When Y$_5$Rh$_2$Pt$_2$ in Cmce is calculated with r2SCAN, the states at the Fermi level per eV per atom of its element (Y 4d) is 0.54, the states at the Fermi level per eV per atom of its element (Rh 4d) is 0.23 and the states at the Fermi level per eV per atom of its element (Pt 5d) is 0.11.
We ran r²SCAN shifted to the HSE06 gap on Ag$_{10}$Ge$_4$O$_{13}$ in P$\bar{1}$ and found that its theoretical onset above band gap is 0.45 eV, its onset of direct absorption at 10 per μm is 2.97 eV, its direct absorption at 589 nm is 4.3 per μm and its efficiency of an ideal solar cell 0.5 μm thick by direct absorption is 21.3 %.
We ran r2SCAN on Sr2AuGeSi2 in Fmmm and found that its elastic constant (C11) is 178 GPa, its elastic constant (C12) is 20.9 GPa, its elastic constant (C13) is 40.7 GPa, its elastic constant (C22) is 101 GPa, its elastic constant (C23) is 22.0 GPa and its elastic constant (C33) is 175 GPa.
When Fe$_5$Al$_2$SiB$_2$ in Pm is calculated with r2SCAN, the mean Bader charge (Fe) is -0.50 e, the mean Bader charge (Al) is 2.05 e, the mean Bader charge (Si) is 0.11 e and the mean Bader charge (B) is -0.86 e.
When TiFeRhSn in F$\bar{4}$3m is calculated with r2SCAN, the nearest neighbours (Fe–Sn) is 2.69 Å, the nearest neighbours (Ti–Fe) is 2.69 Å and the nearest neighbours (Ti–Rh) is 2.69 Å.
When L12 VCo$_3$ is calculated with r2SCAN, the mean Bader basin volume (V) is 9.0 Å³ and the mean Bader basin volume (Co) is 11.4 Å³.
We ran r²SCAN+rVV10 on Na2SnSe3 in P21/c and found that its electron density of states mass is 0.34 m_e, its effective density of conduction states at 300 K is 4.9e+18 per cm³, its distance to the next conduction band is 0.31 eV, its hole mass is 0.98 m_e, its hole density of states mass is 1.1 m_e and its effective density of valence states at 300 K is 3e+19 per cm³.
When Fe$_{15}$ZnAl$_4$ in P4/mmm is calculated with r2SCAN, the nearest neighbours (Fe–Al) is 2.57 Å, the nearest neighbours (Fe–Fe) is 2.57 Å and the nearest neighbours (Fe–Zn) is 2.57 Å.
We ran r2SCAN on RhPt$_3$Ge$_4$ in Pm and found that its bulk modulus is 168 GPa.
When NaBiCo$_2$F$_8$ in Cmmm is calculated with r²SCAN+U, the formation energy is -2.50 eV per atom.
We ran r2SCAN on TaMn$_3$ in P3m1 and found that its volume is 14.0 Å³ per atom.
We ran r2SCAN on CaB$_{12}$C$_2$ in Imma and found that its field gradient Vzz (Ca) is 3.37 ×10²¹ V/m², its field gradient's asymmetry (Ca) is 0.48, its quadrupole coupling size (Ca) is 3.33 MHz, its highest NQR line (Ca) is 0.696 MHz, its field gradient Vzz (C) is 2.76 ×10²¹ V/m² and its field gradient's asymmetry (C) is 0.13.
When MnOAt$_2$ in C2/m is calculated with r²SCAN+U+rVV10, the magnetisation is 0.39 T and the spin polarisation at Fermi level is 7 %.
When C15H12F2N4O in P-1 is calculated with r²SCAN+rVV10, the electron density of states mass is 4.6 m_e, the effective density of conduction states at 300 K is 2.5e+20 per cm³, the distance to the next conduction band is 0.00 eV, the hole mass is 3.9 m_e, the hole density of states mass is 7.5 m_e and the effective density of valence states at 300 K is 5.2e+20 per cm³.
We ran r2SCAN on Pd2Au2Sn in Imma and found that its absorption of a small sphere in water (400 to 700 nm) is 22 μm²/μm³ and its absorption of a small sphere in water (700 to 1350 nm) is 5.1 μm²/μm³.
When ScCuGa$_2$ in Cmcm is calculated with r2SCAN, the interband ε2 (3 eV) is 16 and the interband ε2 (5 eV) is 8.2.
When SrZn$_2$N$_2$ in C2/m is calculated with r²SCAN + spin-orbit coupling, the r2SCAN gap with the coupling is 0.93 eV. Experimentally, SrZn2N2 (P-3m1) has a band gap of 1.6 eV (powder).
When Ba$_2$LuCrO$_6$ in Fm$\bar{3}$m is calculated with r²SCAN+U, the electron density of states mass is 2.8 m_e, the effective density of conduction states at 300 K is 1.2e+20 per cm³, the distance to the next conduction band of its spin is 0.00 eV, the distance to the conduction bottom of the other spin is 1.00 eV, the hole mass is 5.3 m_e and the hole density of states mass is 8.6 m_e.
When Cu$_3$B$_7$O$_{13}$I boracite is calculated with r²SCAN shifted to the HSE06 gap, the refractive index at long wavelengths is 1.98, the electronic permittivity is 3.92, the refractive index at 589 nm is 2.16, the onset of direct absorption at 1 per μm is 2.51 eV, the theoretical onset above band gap is 0.03 eV and the onset of direct absorption at 10 per μm is 2.55 eV.
When YBi(PO$_4$)$_2$ in I$\bar{4}$m2 is calculated with r2SCAN, the electrons per atom (filled shells, P 3p) is 1.0, the band centre from the valence band top (filled shells, P 3p) is -5.28 eV, the electrons per atom (filled shells, O 2p) is 5.0 and the band centre from the valence band top (filled shells, O 2p) is -2.95 eV.
We ran r2SCAN on Mg$_2$TiRh$_4$In in P4/mmm and found that its states at the Fermi level is 0.24 per eV per atom.
We ran r2SCAN on La$_4$IrPd in P2$_1$/m (remark: elastically unstable) and found that its elastic constant (C46) is -7.3 GPa.
When ScZr$_4$N$_4$ in I4/m is calculated with r2SCAN, the nearest neighbours (Zr–N) is 2.19 Å and the nearest neighbours (Sc–N) is 2.29 Å.
We ran r2SCAN on Cs$_2$ReO$_2$F$_4$ in C2/m and found that its nearest neighbours (Re–O) is 1.77 Å, its nearest neighbours (Re–F) is 1.96 Å and its nearest neighbours (Cs–F) is 3.15 Å.
We ran r²SCAN+rVV10 shifted to the HSE06 gap on Na$_3$Pm$_2$BiTe$_6$ in C2/m and found that its refractive index at 589 nm (perpendicular to the ab plane) is 3.11, its refractive index at 589 nm (along b) is 3.45 and its refractive index at 589 nm (along a) is 3.46.
When La$_3$AgIn$_{12}$ in P4/mmm is calculated with r2SCAN, the shear modulus is 23.1 GPa, the Young's modulus is 60.5 GPa, the Poisson ratio is 0.31, the density is 7.56 g/cm³, the hydrostatic bulk modulus is 53.4 GPa and the universal anisotropy index is 0.43.
When Rb$_3$AgNi$_2$F$_9$ in C2/m is calculated with r²SCAN+U, the nearest neighbours (Ni–F) is 1.95 Å, the nearest neighbours (Ag–F) is 2.14 Å and the nearest neighbours (Rb–F) is 2.88 Å.
We ran r2SCAN on AgF in P6$_3$/mmc and found that its mean Bader charge (Ag) is 0.75 e and its mean Bader charge (F) is -0.75 e.
When Sr$_2$TaVO$_6$ in I4/m is calculated with r²SCAN+U, the nearest neighbours (Ta–O) is 1.98 Å, the nearest neighbours (V–O) is 1.98 Å and the nearest neighbours (Sr–O) is 2.63 Å.
We ran r2SCAN on Ba$_2$Ag$_5$Al$_5$ in Amm2 and found that its permittivity at 633 nm (ε1) is -2.9 and its permittivity at 633 nm (ε2) is 24.
When MgIn$_8$Sn$_2$ in C2/m is calculated with r2SCAN, the states at the Fermi level is 0.37 per eV per atom.
When UCuSb$_2$ in P2$_1$/m is calculated with r2SCAN, the states at Fermi level with spin-orbit coupling is 0.39 per eV per atom.